Relaxed structures from a DFT study of Ge on Te's site in Bi2Te3 (R-3m)

They can include metastable forms and reference structures, such as a clean host or a free molecule. Learned potentials proposed many of the starting structures, and made any amorphous part.

A periodic cell (Bi20GeTe29, charge +2), relaxed in r2SCAN+rVV10 with forces of up to 0.11 eV/Å left:
50
Lattice="-10.9873 3.8061 0 -2.1975 6.3435 -10.4599 -2.1975 -8.8809 -10.4599" pbc="T T T"
Te -15.349 1.239 -20.873
Bi -8.731 0.031 -18.833
Bi -13.088 0.086 -18.788
Te -10.932 -1.295 -17.093
Te -8.806 2.505 -17.104
Te -13.178 2.571 -17.138
Te -6.564 -1.272 -17.028
Ge -4.788 -3.785 -14.506
Te -13.09 -2.692 -14.321
Te -11.033 1.319 -14.337
Te -6.576 1.355 -14.251
Te -13.176 5.157 -14.278
Te -8.851 -2.459 -14.241
Bi -13.352 -0.172 -12.866
Bi -11.009 3.823 -12.55
Bi -13.144 7.677 -12.554
Bi -10.984 -3.818 -12.462
Bi -8.865 0.097 -12.529
Bi -6.63 3.875 -12.548
Bi -6.824 -3.663 -12.396
Bi -4.411 0.279 -12.403
Te -4.374 -5.036 -10.485
Te -6.598 -1.184 -10.47
Te -4.385 2.544 -10.527
Te -8.785 2.572 -10.467
Te -10.944 6.347 -10.508
Te -8.746 -5.114 -10.43
Te -10.985 -1.236 -10.437
Te -2.181 -1.195 -10.383
Te -6.543 6.332 -10.44
Bi -2.194 -6.285 -8.458
Bi -4.437 -2.572 -8.39
Bi -8.807 -2.44 -8.381
Bi -2.191 1.067 -8.428
Bi -10.979 1.237 -8.428
Bi -6.612 1.291 -8.374
Bi -8.772 5.073 -8.378
Bi -4.397 5.208 -8.291
Te -2.222 -3.827 -6.663
Te -10.992 3.752 -6.657
Te -8.799 0.005 -6.618
Te -4.416 -0.045 -6.642
Te -6.581 3.781 -6.622
Te -2.131 4.019 -6.541
Te -6.589 -1.197 -3.831
Te -2.17 -1.198 -3.814
Te -8.707 2.595 -3.771
Te -4.171 2.709 -3.764
Bi -6.64 1.218 -1.965
Bi -2.152 1.228 -1.98

A periodic cell (Bi20GeTe29, charge +4), relaxed in r2SCAN+rVV10:
50
Lattice="-10.9873 3.8061 0 -2.1975 6.3435 -10.4599 -2.1975 -8.8809 -10.4599" pbc="T T T"
Bi -13.291 -0.059 -18.916
Bi -8.834 -0.048 -18.882
Te -11.073 -1.309 -17.196
Te -6.592 -1.268 -17.159
Te -13.195 2.467 -17.178
Te -8.802 2.437 -17.039
Te -13.174 -2.537 -14.397
Te -8.849 -2.481 -14.38
Te -10.874 1.255 -14.287
Te -6.511 1.375 -14.321
Te -13.084 5.147 -14.336
Te -8.824 5.057 -14.316
Bi -6.95 -4.042 -12.716
Bi -11.047 -3.871 -12.648
Bi -12.863 -0.22 -12.569
Bi -8.663 0.021 -12.569
Bi -6.618 3.884 -12.556
Bi -13.136 7.713 -12.596
Bi -4.299 0.424 -12.528
Bi -10.972 3.782 -12.536
Ge -4.486 -2.582 -11.692
Te -8.825 -5.074 -10.62
Te -10.933 -1.284 -10.574
Te -4.407 -5.037 -10.465
Te -8.753 2.494 -10.49
Te -4.369 2.594 -10.539
Te -11.021 6.326 -10.531
Te -6.607 6.384 -10.528
Te -2.255 -1.29 -10.425
Te -6.492 -1.235 -10.398
Bi -8.814 5.072 -8.487
Bi -2.128 -6.304 -8.417
Bi -10.951 1.249 -8.421
Bi -4.432 5.17 -8.41
Bi -8.685 -2.606 -8.291
Bi -6.558 1.316 -8.345
Bi -2.224 1.269 -8.343
Bi -4.326 -2.537 -8.112
Te -8.777 -0.041 -6.667
Te -10.998 3.766 -6.709
Te -6.639 3.841 -6.683
Te -2.113 -3.873 -6.573
Te -2.262 3.851 -6.641
Te -4.405 0.003 -6.525
Te -4.464 2.489 -3.979
Te -2.184 -1.213 -3.875
Te -8.774 2.562 -3.931
Bi -2.232 1.257 -2.173
Bi -6.678 1.198 -2.129
Te -0.048 0.041 -0.103

A periodic cell (Bi20GeTe29, charge +4), relaxed in HSE06:
50
Lattice="-10.9873 3.8061 0 -2.1975 6.3435 -10.4599 -2.1975 -8.8809 -10.4599" pbc="T T T"
Bi -13.322 -0.259 -18.858
Bi -8.89 -0.084 -18.893
Te -13.238 2.491 -17.401
Te -11.075 -1.356 -17.131
Te -6.697 -1.319 -17.133
Te -8.808 2.457 -17.117
Ge -13.599 2.331 -14.741
Te -13.234 -2.49 -14.253
Te -13.155 4.985 -14.306
Te -8.812 5.054 -14.278
Te -8.819 -2.518 -14.206
Te -11.075 1.317 -14.224
Te -6.576 1.272 -14.169
Bi -11.068 -3.828 -12.638
Bi -6.621 3.843 -12.561
Bi -6.882 -4.006 -12.432
Bi -10.918 3.784 -12.431
Bi -13.195 7.855 -12.419
Bi -13.066 -0.166 -12.295
Bi -8.656 -0.068 -12.348
Bi -4.349 0.233 -12.348
Te -8.847 -5.098 -10.555
Te -11.083 -1.315 -10.494
Te -6.595 -1.252 -10.464
Te -8.814 2.51 -10.457
Te -4.387 2.496 -10.53
Te -11.01 6.314 -10.464
Te -6.644 6.321 -10.464
Te -2.246 6.304 -10.517
Te -4.468 -5.088 -10.445
Te -2.209 -1.287 -10.413
Bi -2.395 -6.255 -8.401
Bi -2.214 1.15 -8.351
Bi -10.987 1.279 -8.396
Bi -8.814 5.031 -8.391
Bi -4.357 -2.579 -8.336
Bi -8.586 -2.478 -8.33
Bi -6.586 1.259 -8.328
Bi -4.482 5.095 -8.327
Te -2.252 -3.867 -6.627
Te -4.437 -0.072 -6.633
Te -8.79 -0.038 -6.646
Te -11.03 3.725 -6.643
Te -2.308 3.732 -6.63
Te -6.651 3.765 -6.625
Te -2.201 -1.208 -3.788
Te -4.467 2.534 -3.817
Te -8.812 2.553 -3.837
Bi -6.658 1.198 -2.101
Bi -2.281 1.288 -2.078

A periodic cell (Bi20GeTe29, charge +3, net moment 1 μB), relaxed in HSE06:
50
Lattice="-10.9873 3.8061 0 -2.1975 6.3435 -10.4599 -2.1975 -8.8809 -10.4599" pbc="T T T"
Bi -13.274 -0.217 -18.908
Bi -8.882 -0.062 -18.868
Te -13.238 2.465 -17.399
Te -11.078 -1.357 -17.134
Te -6.672 -1.32 -17.145
Te -8.848 2.457 -17.13
Ge -13.637 2.282 -14.697
Te -13.174 4.962 -14.262
Te -8.812 5.06 -14.258
Te -13.239 -2.474 -14.249
Te -8.8 -2.514 -14.215
Te -11.104 1.307 -14.224
Te -6.57 1.267 -14.159
Bi -11.046 -3.789 -12.614
Bi -6.777 -3.969 -12.472
Bi -6.622 3.841 -12.538
Bi -13.188 -0.104 -12.364
Bi -8.675 -0.078 -12.351
Bi -10.931 3.787 -12.416
Bi -13.194 7.815 -12.435
Bi -4.368 0.21 -12.319
Te -8.795 -5.057 -10.565
Te -11.088 -1.287 -10.478
Te -6.605 -1.269 -10.482
Te -4.401 2.501 -10.484
Te -11.011 6.294 -10.476
Te -6.641 6.32 -10.47
Te -2.234 6.285 -10.526
Te -4.476 -5.096 -10.447
Te -2.213 -1.285 -10.387
Te -8.812 2.5 -10.447
Bi -2.355 -6.283 -8.435
Bi -8.668 -2.466 -8.391
Bi -10.992 1.262 -8.393
Bi -8.811 5.027 -8.387
Bi -4.372 -2.596 -8.32
Bi -6.601 1.246 -8.318
Bi -2.211 1.168 -8.348
Bi -4.45 5.093 -8.346
Te -2.248 -3.894 -6.636
Te -8.809 -0.053 -6.636
Te -4.44 -0.083 -6.625
Te -11.026 3.731 -6.639
Te -6.639 3.76 -6.633
Te -2.272 3.765 -6.647
Te -2.203 -1.222 -3.787
Te -4.445 2.536 -3.824
Te -8.809 2.57 -3.815
Bi -6.638 1.224 -2.091
Bi -2.271 1.282 -2.084

A periodic cell (Bi20GeTe29, charge +2), relaxed in HSE06:
50
Lattice="-10.9873 3.8061 0 -2.1975 6.3435 -10.4599 -2.1975 -8.8809 -10.4599" pbc="T T T"
Bi -8.959 0.028 -18.993
Bi -13.136 0.071 -18.921
Te -11.017 -1.291 -17.158
Te -6.6 -1.318 -17.079
Te -13.317 2.483 -17.091
Te -8.855 2.473 -17.112
Ge -4.616 -2.64 -15.507
Te -8.788 -2.475 -14.292
Te -13.154 -2.486 -14.223
Te -11.015 1.31 -14.165
Te -6.557 1.341 -14.194
Te -13.202 5.112 -14.175
Te -8.797 5.139 -14.245
Bi -6.445 -3.715 -12.824
Bi -10.972 -3.814 -12.584
Bi -8.764 0.03 -12.508
Bi -10.983 3.855 -12.476
Bi -6.64 3.872 -12.53
Bi -13.164 7.651 -12.514
Bi -13.065 -0.148 -12.364
Bi -4.447 0.232 -12.307
Te -8.707 -5.023 -10.482
Te -11.058 -1.218 -10.524
Te -4.411 2.503 -10.466
Te -2.214 6.339 -10.457
Te -4.434 -5.063 -10.44
Te -6.648 -1.277 -10.418
Te -8.792 2.522 -10.438
Te -6.575 6.33 -10.414
Te -11.007 6.359 -10.417
Te -2.202 -1.217 -10.344
Bi -2.244 -6.331 -8.434
Bi -2.187 1.08 -8.441
Bi -6.621 1.197 -8.38
Bi -8.808 5.051 -8.384
Bi -8.744 -2.568 -8.271
Bi -4.438 -2.571 -8.342
Bi -10.973 1.252 -8.332
Bi -4.42 5.137 -8.341
Te -2.242 -3.866 -6.656
Te -6.61 3.764 -6.681
Te -8.821 -0.062 -6.602
Te -4.425 -0.068 -6.639
Te -11.009 3.74 -6.643
Te -2.203 3.944 -6.524
Te -2.182 -1.205 -3.763
Te -8.754 2.573 -3.782
Te -4.371 2.581 -3.812
Bi -6.584 1.305 -2.059
Bi -2.218 1.29 -2.034

A periodic cell (Bi20GeTe29, charge +1, net moment 1 μB), relaxed in HSE06 with forces of up to 0.14 eV/Å left:
50
Lattice="-10.9873 3.8061 0 -2.1975 6.3435 -10.4599 -2.1975 -8.8809 -10.4599" pbc="T T T"
Bi -8.819 0.034 -18.909
Bi -13.102 0.072 -18.885
Te -10.979 -1.287 -17.153
Te -13.262 2.495 -17.114
Te -6.556 -1.306 -17.012
Ge -4.453 -2.799 -15.157
Te -13.145 -2.526 -14.255
Te -8.793 -2.482 -14.272
Te -11.021 1.323 -14.223
Te -6.594 1.341 -14.19
Te -13.204 5.137 -14.194
Te -8.807 5.144 -14.242
Bi -6.44 -3.773 -12.834
Bi -13.327 -0.034 -12.767
Bi -10.941 -3.772 -12.477
Bi -8.826 0.019 -12.496
Bi -11.007 3.858 -12.487
Bi -6.646 3.882 -12.519
Bi -13.148 7.674 -12.509
Bi -4.451 0.268 -12.328
Te -8.712 -5.052 -10.459
Te -4.408 -5.056 -10.47
Te -11.097 -1.204 -10.496
Te -4.422 2.519 -10.484
Te -6.632 -1.259 -10.438
Te -2.207 -1.227 -10.369
Te -8.807 2.529 -10.444
Te -11.01 6.34 -10.425
Te -6.561 6.319 -10.42
Te -2.213 6.332 -10.443
Bi -2.185 1.056 -8.46
Bi -2.218 -6.324 -8.429
Bi -4.458 -2.58 -8.372
Bi -8.85 -2.53 -8.417
Bi -10.991 1.219 -8.374
Bi -6.636 1.191 -8.402
Bi -8.79 5.056 -8.379
Bi -4.384 5.158 -8.233
Te -2.249 -3.864 -6.663
Te -6.676 -3.848 -6.709
Te -4.436 -0.075 -6.663
Te -11.012 3.737 -6.665
Te -6.614 3.759 -6.661
Te -8.838 -0.066 -6.645
Te -2.183 3.958 -6.448
Te -2.18 -1.204 -3.755
Te -4.383 2.536 -3.805
Te -8.744 2.603 -3.732
Bi -6.579 1.291 -2.027
Bi -2.205 1.28 -2.009

A periodic cell (Bi20GeTe29), relaxed in HSE06 with forces of up to 0.14 eV/Å left:
50
Lattice="-10.9873 3.8061 0 -2.1975 6.3435 -10.4599 -2.1975 -8.8809 -10.4599" pbc="T T T"
Bi -8.77 0.047 -18.922
Bi -13.092 0.071 -18.842
Te -8.835 2.469 -17.152
Te -10.964 -1.299 -17.142
Te -6.62 -1.253 -17.062
Te -13.236 2.496 -17.105
Ge -4.388 -2.843 -14.913
Te -13.128 -2.563 -14.283
Te -8.791 -2.488 -14.262
Te -10.978 1.329 -14.252
Te -6.593 1.325 -14.181
Te -13.19 5.129 -14.192
Te -8.792 5.135 -14.223
Bi -13.398 0.007 -12.969
Bi -6.442 -3.773 -12.831
Bi -10.936 -3.767 -12.456
Bi -8.839 0.019 -12.482
Bi -10.999 3.848 -12.473
Bi -6.631 3.877 -12.503
Bi -13.141 7.671 -12.504
Bi -4.451 0.244 -12.346
Te -4.376 -5.063 -10.458
Te -4.409 2.494 -10.487
Te -8.743 -5.066 -10.45
Te -11.018 -1.253 -10.411
Te -6.604 -1.266 -10.415
Te -2.19 -1.236 -10.353
Te -8.799 2.521 -10.436
Te -11.004 6.324 -10.428
Te -6.56 6.304 -10.436
Te -2.215 6.322 -10.434
Bi -2.212 -6.328 -8.43
Bi -4.46 -2.597 -8.364
Bi -8.874 -2.532 -8.438
Bi -2.167 1.045 -8.448
Bi -10.978 1.195 -8.363
Bi -6.621 1.178 -8.395
Bi -8.776 5.069 -8.366
Bi -4.359 5.166 -8.18
Te -2.235 -3.882 -6.652
Te -4.423 -0.086 -6.653
Te -11.001 3.725 -6.656
Te -8.815 -0.081 -6.634
Te -6.611 3.759 -6.646
Te -2.179 4.015 -6.377
Te -4.381 2.533 -3.787
Te -2.175 -1.204 -3.743
Te -8.742 2.606 -3.719
Bi -6.571 1.289 -2.002
Bi -2.181 1.292 -1.989

A periodic cell (Bi20GeTe29, charge -1, net moment 1 μB), relaxed in HSE06:
50
Lattice="-10.9873 3.8061 0 -2.1975 6.3435 -10.4599 -2.1975 -8.8809 -10.4599" pbc="T T T"
Te -15.373 1.27 -20.907
Bi -13.132 0.03 -18.851
Bi -8.76 0.025 -18.875
Te -10.976 -1.296 -17.133
Te -6.596 -1.32 -17.112
Te -13.237 2.487 -17.087
Ge -4.358 -2.509 -14.352
Te -13.153 -2.496 -14.254
Te -8.755 -2.48 -14.249
Te -10.976 1.333 -14.236
Te -6.601 1.308 -14.239
Te -13.18 5.108 -14.217
Te -8.764 5.123 -14.187
Bi -6.439 -3.697 -12.7
Bi -4.447 -0.119 -12.701
Bi -13.314 0.072 -12.732
Bi -10.945 -3.772 -12.48
Bi -8.822 0.015 -12.486
Bi -11.008 3.835 -12.466
Bi -6.582 3.827 -12.479
Bi -13.191 7.618 -12.474
Te -8.772 -5.083 -10.429
Te -4.375 -5.071 -10.442
Te -10.99 -1.268 -10.414
Te -6.619 -1.273 -10.417
Te -2.201 -1.237 -10.41
Te -8.788 2.536 -10.44
Te -4.382 2.508 -10.438
Te -10.976 6.345 -10.441
Te -6.571 6.334 -10.447
Bi -2.217 -6.366 -8.386
Bi -4.417 -2.558 -8.399
Bi -8.836 -2.523 -8.44
Bi -11.007 1.232 -8.412
Bi -6.579 1.232 -8.415
Bi -2.192 1.225 -8.423
Bi -4.365 5.027 -8.368
Bi -8.775 5.064 -8.372
Te -2.225 -3.854 -6.669
Te -6.605 -3.844 -6.687
Te -4.405 -0.05 -6.669
Te -8.802 -0.043 -6.684
Te -11.004 3.757 -6.677
Te -6.604 3.764 -6.66
Te -2.192 3.836 -6.612
Te -4.343 2.601 -3.784
Te -2.17 -1.216 -3.741
Te -8.765 2.589 -3.725
Bi -6.554 1.32 -2.014
Bi -2.18 1.314 -2.024

A periodic cell (Bi20GeTe29, charge -2), relaxed in HSE06:
50
Lattice="-10.9873 3.8061 0 -2.1975 6.3435 -10.4599 -2.1975 -8.8809 -10.4599" pbc="T T T"
Te -15.372 1.279 -20.903
Bi -13.133 0.031 -18.868
Bi -8.752 0.005 -18.866
Te -10.991 -1.302 -17.134
Te -6.599 -1.314 -17.103
Te -13.263 2.472 -17.06
Ge -4.376 -2.509 -14.478
Te -13.156 -2.487 -14.238
Te -8.749 -2.465 -14.249
Te -10.985 1.339 -14.227
Te -6.598 1.286 -14.223
Te -13.183 5.092 -14.205
Te -8.754 5.119 -14.183
Bi -6.394 -3.659 -12.72
Bi -4.44 -0.256 -12.709
Bi -13.372 0.141 -12.718
Bi -10.949 -3.76 -12.482
Bi -8.824 0.013 -12.486
Bi -11.013 3.83 -12.473
Bi -6.574 3.791 -12.482
Bi -13.195 7.588 -12.474
Te -8.766 -5.081 -10.437
Te -4.383 -5.074 -10.443
Te -10.998 -1.278 -10.421
Te -6.637 -1.296 -10.411
Te -2.2 -1.258 -10.429
Te -8.791 2.537 -10.436
Te -4.389 2.553 -10.391
Te -10.971 6.347 -10.439
Te -6.575 6.343 -10.442
Bi -2.223 -6.382 -8.379
Bi -4.426 -2.567 -8.405
Bi -8.863 -2.549 -8.446
Bi -11.023 1.23 -8.425
Bi -6.594 1.219 -8.421
Bi -2.197 1.253 -8.417
Bi -4.366 4.993 -8.413
Bi -8.773 5.062 -8.376
Te -6.617 -3.842 -6.687
Te -2.228 -3.85 -6.668
Te -8.816 -0.05 -6.692
Te -4.411 -0.051 -6.683
Te -10.999 3.751 -6.682
Te -6.605 3.757 -6.666
Te -2.189 3.775 -6.658
Te -4.335 2.592 -3.792
Te -2.17 -1.234 -3.735
Te -8.768 2.584 -3.73
Bi -6.548 1.327 -2.019
Bi -2.172 1.323 -2.036

A periodic cell (Bi20GeTe29, charge +4), relaxed in DD-RSH-CAM:
50
Lattice="-10.9873 3.8061 0 -2.1975 6.3435 -10.4599 -2.1975 -8.8809 -10.4599" pbc="T T T"
Bi -13.32 -0.251 -18.859
Bi -8.9 -0.08 -18.88
Te -13.23 2.493 -17.403
Te -11.08 -1.357 -17.105
Te -6.702 -1.32 -17.125
Te -8.808 2.451 -17.095
Ge -13.61 2.336 -14.732
Te -13.233 -2.476 -14.269
Te -13.152 5.006 -14.327
Te -8.808 5.058 -14.302
Te -8.817 -2.507 -14.236
Te -11.067 1.303 -14.247
Te -6.571 1.266 -14.194
Bi -11.061 -3.829 -12.643
Bi -6.613 3.838 -12.57
Bi -6.89 -4.001 -12.434
Bi -8.672 -0.065 -12.362
Bi -4.346 0.219 -12.353
Bi -10.922 3.78 -12.446
Bi -13.198 7.843 -12.431
Bi -13.072 -0.152 -12.297
Te -8.858 -5.1 -10.546
Te -11.076 -1.322 -10.489
Te -6.581 -1.255 -10.464
Te -8.806 2.512 -10.459
Te -4.385 2.503 -10.525
Te -11.009 6.31 -10.467
Te -6.643 6.32 -10.465
Te -4.48 -5.09 -10.449
Te -2.205 -1.285 -10.411
Bi -2.391 -6.259 -8.396
Bi -10.988 1.271 -8.383
Bi -8.818 5.027 -8.374
Bi -4.358 -2.576 -8.323
Bi -8.584 -2.482 -8.332
Bi -2.222 1.15 -8.337
Bi -6.585 1.259 -8.321
Bi -4.482 5.088 -8.319
Te -2.243 -3.871 -6.602
Te -4.441 -0.075 -6.601
Te -8.791 -0.049 -6.627
Te -11.035 3.722 -6.618
Te -2.312 3.723 -6.612
Te -6.655 3.762 -6.597
Te -8.814 2.554 -3.862
Te -2.195 -1.211 -3.819
Te -4.458 2.554 -3.848
Bi -6.65 1.211 -2.113
Bi -2.28 1.285 -2.093
Te -0.051 -0.031 -0.053

A periodic cell (Bi20GeTe29, charge +3, net moment 1 μB), relaxed in DD-RSH-CAM:
50
Lattice="-10.9873 3.8061 0 -2.1975 6.3435 -10.4599 -2.1975 -8.8809 -10.4599" pbc="T T T"
Bi -13.273 -0.214 -18.91
Bi -8.894 -0.062 -18.858
Te -13.229 2.468 -17.404
Te -11.085 -1.357 -17.105
Te -6.682 -1.32 -17.138
Te -8.847 2.451 -17.107
Ge -13.641 2.292 -14.694
Te -13.238 -2.466 -14.268
Te -13.169 4.984 -14.286
Te -8.808 5.064 -14.277
Te -8.799 -2.503 -14.248
Te -11.093 1.291 -14.245
Te -6.563 1.262 -14.181
Bi -11.04 -3.793 -12.62
Bi -6.772 -3.952 -12.486
Bi -6.611 3.835 -12.547
Bi -13.193 -0.098 -12.364
Bi -8.69 -0.075 -12.366
Bi -10.932 3.783 -12.428
Bi -13.199 7.802 -12.445
Bi -4.362 0.191 -12.331
Te -8.807 -5.059 -10.56
Te -11.087 -1.291 -10.477
Te -6.589 -1.271 -10.478
Te -4.4 2.506 -10.478
Te -11.014 6.288 -10.478
Te -6.641 6.321 -10.468
Te -2.237 6.296 -10.523
Te -4.489 -5.098 -10.449
Te -2.21 -1.284 -10.384
Te -8.805 2.502 -10.447
Bi -2.358 -6.285 -8.428
Bi -8.655 -2.469 -8.389
Bi -10.997 1.256 -8.378
Bi -8.815 5.026 -8.37
Bi -4.371 -2.591 -8.308
Bi -6.595 1.245 -8.31
Bi -2.222 1.17 -8.335
Bi -4.451 5.084 -8.34
Te -2.243 -3.898 -6.608
Te -8.809 -0.062 -6.618
Te -4.441 -0.085 -6.591
Te -11.034 3.728 -6.614
Te -6.643 3.758 -6.606
Te -2.279 3.757 -6.623
Te -4.441 2.554 -3.853
Te -2.197 -1.225 -3.816
Te -8.813 2.569 -3.839
Bi -6.632 1.237 -2.1
Bi -2.273 1.279 -2.096

A periodic cell (Bi20GeTe29, charge +2), relaxed in DD-RSH-CAM:
50
Lattice="-10.9873 3.8061 0 -2.1975 6.3435 -10.4599 -2.1975 -8.8809 -10.4599" pbc="T T T"
Bi -8.955 0.028 -18.984
Bi -13.132 0.068 -18.917
Te -11.015 -1.294 -17.13
Te -6.6 -1.319 -17.055
Te -13.331 2.474 -17.061
Te -8.855 2.465 -17.083
Ge -4.603 -2.631 -15.501
Te -13.157 -2.478 -14.252
Te -8.781 -2.47 -14.318
Te -11.02 1.312 -14.193
Te -6.551 1.34 -14.218
Te -13.201 5.11 -14.202
Bi -6.441 -3.711 -12.818
Bi -10.972 -3.811 -12.595
Bi -8.765 0.031 -12.517
Bi -10.981 3.854 -12.487
Bi -6.638 3.869 -12.54
Bi -13.162 7.649 -12.526
Bi -13.087 -0.134 -12.382
Bi -4.445 0.207 -12.323
Te -8.704 -5.016 -10.49
Te -11.057 -1.215 -10.529
Te -4.411 2.502 -10.47
Te -2.213 6.339 -10.457
Te -4.436 -5.063 -10.438
Te -6.65 -1.278 -10.412
Te -8.791 2.522 -10.437
Te -6.578 6.329 -10.415
Te -11.004 6.359 -10.418
Te -2.201 -1.223 -10.344
Bi -2.243 -6.324 -8.43
Bi -2.191 1.089 -8.436
Bi -6.622 1.197 -8.371
Bi -8.81 5.05 -8.374
Bi -8.748 -2.569 -8.258
Bi -4.439 -2.572 -8.329
Bi -10.975 1.249 -8.324
Bi -4.423 5.131 -8.339
Te -6.613 3.757 -6.653
Te -2.243 -3.868 -6.625
Te -8.824 -0.065 -6.573
Te -4.424 -0.068 -6.611
Te -11.016 3.739 -6.619
Te -2.199 3.936 -6.504
Te -6.596 -1.201 -3.814
Te -2.178 -1.203 -3.792
Te -8.751 2.578 -3.809
Te -4.367 2.592 -3.836
Bi -6.584 1.305 -2.07
Bi -2.216 1.292 -2.046

A periodic cell (Bi20GeTe29, charge +1, net moment 1 μB), relaxed in DD-RSH-CAM:
50
Lattice="-10.9873 3.8061 0 -2.1975 6.3435 -10.4599 -2.1975 -8.8809 -10.4599" pbc="T T T"
Bi -8.815 0.033 -18.899
Bi -13.099 0.07 -18.881
Te -10.978 -1.292 -17.125
Te -13.272 2.485 -17.081
Te -8.878 2.49 -17.143
Te -6.554 -1.312 -16.983
Ge -4.446 -2.78 -15.175
Te -13.142 -2.518 -14.278
Te -8.79 -2.476 -14.299
Te -11.024 1.328 -14.251
Te -6.589 1.341 -14.216
Te -13.204 5.134 -14.222
Bi -6.438 -3.766 -12.832
Bi -13.338 -0.023 -12.774
Bi -10.939 -3.774 -12.486
Bi -8.827 0.021 -12.506
Bi -11.005 3.857 -12.497
Bi -6.645 3.88 -12.529
Bi -13.146 7.671 -12.521
Bi -4.448 0.245 -12.342
Te -4.408 -5.055 -10.469
Te -8.703 -5.047 -10.465
Te -11.098 -1.202 -10.498
Te -4.422 2.519 -10.489
Te -6.636 -1.261 -10.433
Te -2.206 -1.235 -10.369
Te -8.807 2.529 -10.444
Te -11.008 6.34 -10.426
Te -6.563 6.319 -10.421
Te -2.213 6.332 -10.443
Bi -2.189 1.063 -8.456
Bi -2.218 -6.322 -8.42
Bi -4.459 -2.58 -8.36
Bi -8.857 -2.529 -8.406
Bi -10.992 1.218 -8.364
Bi -6.636 1.191 -8.393
Bi -8.791 5.055 -8.369
Bi -4.388 5.154 -8.23
Te -2.251 -3.866 -6.631
Te -8.84 -0.069 -6.615
Te -4.434 -0.074 -6.635
Te -11.019 3.736 -6.639
Te -6.617 3.753 -6.632
Te -2.18 3.949 -6.433
Te -6.608 -1.194 -3.81
Te -2.178 -1.201 -3.784
Te -4.379 2.545 -3.829
Te -8.74 2.606 -3.76
Bi -6.578 1.291 -2.037
Bi -2.202 1.281 -2.021

A periodic cell (Bi20GeTe29), relaxed in DD-RSH-CAM:
50
Lattice="-10.9873 3.8061 0 -2.1975 6.3435 -10.4599 -2.1975 -8.8809 -10.4599" pbc="T T T"
Bi -8.769 0.045 -18.912
Bi -13.09 0.07 -18.837
Te -10.963 -1.303 -17.116
Te -13.246 2.487 -17.072
Te -8.841 2.466 -17.126
Te -6.617 -1.26 -17.033
Ge -4.383 -2.827 -14.932
Te -13.124 -2.555 -14.306
Te -8.791 -2.482 -14.291
Te -10.974 1.335 -14.276
Te -6.587 1.325 -14.207
Te -13.191 5.127 -14.22
Bi -13.393 0.018 -12.968
Bi -6.446 -3.764 -12.832
Bi -10.934 -3.77 -12.465
Bi -8.835 0.019 -12.491
Bi -10.997 3.848 -12.481
Bi -6.629 3.874 -12.513
Bi -13.141 7.667 -12.516
Bi -4.449 0.223 -12.36
Te -8.734 -5.061 -10.456
Te -4.375 -5.06 -10.459
Te -4.408 2.495 -10.49
Te -6.608 -1.267 -10.411
Te -11.026 -1.247 -10.415
Te -2.19 -1.249 -10.356
Te -8.8 2.522 -10.436
Te -11.002 6.324 -10.428
Te -6.561 6.303 -10.435
Te -2.214 6.321 -10.434
Bi -2.214 -6.329 -8.419
Bi -4.461 -2.595 -8.352
Bi -8.878 -2.532 -8.427
Bi -2.171 1.05 -8.445
Bi -10.98 1.196 -8.352
Bi -6.62 1.18 -8.386
Bi -8.778 5.068 -8.356
Bi -4.365 5.161 -8.179
Te -2.239 -3.884 -6.621
Te -8.817 -0.085 -6.606
Te -4.422 -0.083 -6.625
Te -11.007 3.726 -6.629
Te -6.614 3.751 -6.616
Te -2.179 4.008 -6.363
Te -6.592 -1.205 -3.791
Te -2.172 -1.201 -3.774
Te -4.379 2.541 -3.81
Te -8.739 2.608 -3.747
Bi -6.57 1.287 -2.011
Bi -2.18 1.292 -2

A periodic cell (Bi20GeTe29, charge -1, net moment 1 μB), relaxed in DD-RSH-CAM:
50
Lattice="-10.9873 3.8061 0 -2.1975 6.3435 -10.4599 -2.1975 -8.8809 -10.4599" pbc="T T T"
Te -15.374 1.269 -20.907
Bi -8.759 0.023 -18.863
Bi -13.132 0.031 -18.841
Te -10.977 -1.299 -17.106
Te -6.594 -1.326 -17.08
Te -13.247 2.478 -17.046
Ge -4.351 -2.504 -14.41
Te -13.149 -2.493 -14.282
Te -8.753 -2.476 -14.277
Te -10.974 1.337 -14.262
Te -6.598 1.312 -14.267
Te -13.178 5.109 -14.245
Te -8.762 5.127 -14.216
Bi -6.432 -3.69 -12.713
Bi -4.449 -0.13 -12.713
Bi -13.318 0.077 -12.745
Bi -10.943 -3.774 -12.49
Bi -8.819 0.015 -12.496
Bi -11.006 3.836 -12.476
Bi -6.581 3.826 -12.49
Bi -13.19 7.616 -12.486
Te -8.764 -5.079 -10.433
Te -4.375 -5.069 -10.442
Te -10.997 -1.265 -10.417
Te -6.623 -1.277 -10.415
Te -2.201 -1.24 -10.409
Te -8.788 2.536 -10.439
Te -4.382 2.507 -10.438
Te -10.975 6.346 -10.44
Te -6.571 6.334 -10.446
Bi -2.216 -6.367 -8.374
Bi -4.419 -2.555 -8.387
Bi -8.843 -2.525 -8.425
Bi -11.006 1.231 -8.4
Bi -6.58 1.232 -8.405
Bi -2.193 1.227 -8.412
Bi -4.368 5.027 -8.358
Bi -8.776 5.064 -8.362
Te -6.61 -3.848 -6.659
Te -8.802 -0.046 -6.653
Te -2.229 -3.856 -6.639
Te -4.405 -0.051 -6.638
Te -11.007 3.754 -6.647
Te -6.607 3.759 -6.63
Te -2.193 3.835 -6.582
Te -2.167 -1.213 -3.771
Te -8.762 2.593 -3.753
Te -4.341 2.607 -3.812
Bi -6.553 1.319 -2.025
Bi -2.178 1.313 -2.036
